Simulation summary

PBEsol gives La5 Nb2 O12 (C2/m, #12) (+2.25% [100] uniaxial strain) a mean atomic volume of 15.4 A^3/atom. r2SCAN predicts that Ba1 Ni1 O5 Pd1 Y1 (P4mm, #99) has a mean atomic volume of 12.9 A^3/atom. TM gives Fe1 Ir3 V2 (Cmmm, #65) (remark: doubtful) a D(E) averaged from about 0.2 eV below to about 0.2 eV above E$_F$ of 0.648 states/eV per atom, an electron spin polarization in an energy window around E$_F$ of -28.91 % and a maximum atom-resolved spin moment of 2.179 Bohr magnetons. LDA gives C$_4$H$_4$As$_8$ (P2$_1$/c, #14) (under an applied pressure of 12 GPa) a computed VBM–CBM gap of 0.00 eV. TPSS gives germanium dioxide (Pbca, #61) a conduction-band effective mass of 0.24 m0. PET-MAD-S 1.6+D3(BJ) (machine-learned potential) predicts that carbon disulfide (P4$_2$/mnm, #136) (remark: doubtful: it relaxed to a cell whose proportions differ from the given one's by over 8%) has a G$_{Hill}$ of 2.83 GPa, an isotropic Young's modulus in the Voigt–Reuss–Hill (VRH) scheme of 6.94 GPa, a single-crystal elastic constant C11 of 6.85 GPa, a single-crystal elastic constant C12 of 2.03 GPa, a single-crystal elastic constant C13 of 3.25 GPa and a single-crystal elastic constant C33 of 7.33 GPa. PBEsol predicts that Br5 Mn1 Sc1 (C2/c, #15) has a mean atomic volume of 31.8 A^3/atom. HSE06 gives Ba2ZnSeO6 (Fm-3m) an enthalpy of formation of -1.81 eV per atom. SevenNet-0 (machine-learned potential) gives Pd1 Ta3 (Pm$\bar{3}$n, #223) a mean atomic volume of 17.6 A^3/atom. SevenNet-0 (machine-learned potential) predicts that Mn1 N2 W1 (P6$_3$/mmc, #194) (remark: without LO-TO splitting) has a highest-frequency Γ mode without LO–TO splitting of 603 1/cm. LDA predicts that Ag1 Mn2 Sn1 Te4 (I$\bar{4}$2m, #121) (same cell size and shape as Mn$_2$AgSnSe$_4$) has a D(E) averaged from about 0.2 eV below to about 0.2 eV above E$_F$ of 0.420 states/eV per atom and a maximum atom-resolved spin moment of 3.811 Bohr magnetons. r²SCAN+rVV10 gives Li$_4$H$_{16}$PN$_3$C$_4$O$_{12}$ (P1, #1) a hole conductivity effective mass (directional harmonic mean) of 6.606 m0. SCAN gives Ag3PO4 (P-43n) a mean atomic volume of 13.5 A^3/atom. In the lab, it shows a volume of 13.68 Å³/atom (diffraction). PBEsol gives FeCo2Si (P4/mmm) a single-crystal elastic constant C12 of 90.49 GPa, a single-crystal elastic constant C13 of 207.0 GPa, a single-crystal elastic constant C33 of 292.9 GPa, a single-crystal elastic constant C44 of 151.0 GPa, a maximum atom-resolved spin moment of 2.646 Bohr magnetons and a MCA energy (positive for easy-axis anisotropy) of -0.035 meV/atom. Experiment gives FeCo2Si (L2_1 full Heusler, Fm-3m) an ordered moment of 2.6 μB (for Fe, 300 K, XMCD at L2). r2SCAN gives bismuth tungstate (Aea2, #41) (remark: doubtful) a conduction-band effective mass of 2.21 m0. PBEsol predicts that a two-dimensional (2D) nanosheet of S4 Se1 Sn3 Te1 (remark: doubtful) has a conduction-band effective mass of 0.34 m0. r2SCAN gives Au1 Cu2 Pd3 Pt2 (C2/m, #12) (+1.2% [010] uniaxial strain) a computed VBM–CBM gap of 0.00 eV. MACE-MPA-0 (machine-learned potential) predicts that Al1 Pt6 Y2 (C2/m, #12) has a mean atomic volume of 18.4 A^3/atom. TASK predicts that germanium diarsenide (Pa$\bar{3}$, #205) has a reflectance (589 nm) of 51.97 %, a RI at 589 nm of 3.709, an imaginary refractive index (589 nm) of 2.952, a RI at 193 nm of 1.399 and an imaginary refractive index (193 nm) of 2.877. TASK gives Hg2 Mg1 S6 Zn3 (P1, #1) a computed VBM–CBM gap of 2.58 eV. LDA predicts that Al1 Ga1 Ir2 Mn2 Ti2 (P$\bar{4}$m2, #115) has a D(E) averaged from about 0.2 eV below to about 0.2 eV above E$_F$ of 0.836 states/eV per atom, an electron spin polarization in an energy window around E$_F$ of -80.94 %, a G$_{Hill}$ of 110.8 GPa, an isotropic Young's modulus in the Voigt–Reuss–Hill (VRH) scheme of 287.9 GPa, a single-crystal elastic constant C11 of 398.8 GPa and a single-crystal elastic constant C12 of 136.3 GPa. PBEsol gives MgHgZnS3 (P3m1) (remark: doubtful) an ε$_∞$ (isotropic average) of 6.473 and a n$_{avg}$ (long-wavelength limit, mean over directions) of 2.544. PET-MAD-S 1.6 (machine-learned potential) gives Ag1 F6 Li1 Rb1 (P$\bar{3}$1c, #163) (remark: without LO-TO splitting) a highest-frequency Γ mode without LO–TO splitting of 551 1/cm. PBEsol predicts that Cr2FeGaN (P4/mmm) (+1.2% biaxial strain in the (001) plane) has a D(E) averaged from about 0.2 eV below to about 0.2 eV above E$_F$ of 0.849 states/eV per atom, an electron spin polarization in an energy window around E$_F$ of -2.52 %, a maximum atom-resolved spin moment of 1.323 Bohr magnetons, a MCA energy (positive for easy-axis anisotropy) of 0.002 meV/atom, a magnetocrystalline anisotropy constant K (K > 0 for an easy axis) of 0.025 MJ/m³ and an orbital magnetic moment μ$_L$ of the most magnetic species of 0.061 Bohr magnetons. PBEsol predicts that C2 Cr2 N3 Ti3 (R3m, #160) has a D(E) averaged from about 0.2 eV below to about 0.2 eV above E$_F$ of 0.516 states/eV per atom, an electron spin polarization in an energy window around E$_F$ of 31.99 % and a maximum atom-resolved spin moment of 2.182 Bohr magnetons. GFN1-xTB (tight binding) gives C1 Ge1 Si1 (P$\bar{3}$m1, #164) ((0001) plane strained biaxially by -2.4%) a computed VBM–CBM gap of 0.00 eV. r²SCAN+D3(BJ) predicts that C$_{20}$H$_{12}$F$_2$N$_4$O$_4$ (C2/c, #15) ((100) plane strained biaxially by +0.5%) has a computed direct gap E$_g$,dir of 1.652 eV. r2SCAN gives Lu2 Pd5 Pt1 Si1 (Cm, #8) a crystallographic density D$_x$ of 11.92 g/cc, a mean nearest-neighbour distance of 2.471 Å, an a-axis lattice constant of 9.758 Å, a unit cell dimension b of 5.638 Å, a unit-cell edge length c of 6.458 Å and a lattice parameter β (conventional cell) of 119.9 °. PBEsol predicts that Ir1 Ni8 (I4/mmm, #139) has a magnetic moment of 0.63 μ_B/atom. B3LYP gives As2 Ge2 Te5 (P$\bar{3}$m1, #164) (+1% [0001] uniaxial strain) a computed VBM–CBM gap of 1.07 eV. LDA predicts that Cr1 Zn1 (P4/nmm, #129) (two-up, two-down spin sequence) has a magnetic moment of 0.00 μ_B/atom. PET-OMat-S (machine-learned potential) predicts that TiTaGe2Si2 (F222) has an enthalpy of formation of -0.40 eV per atom.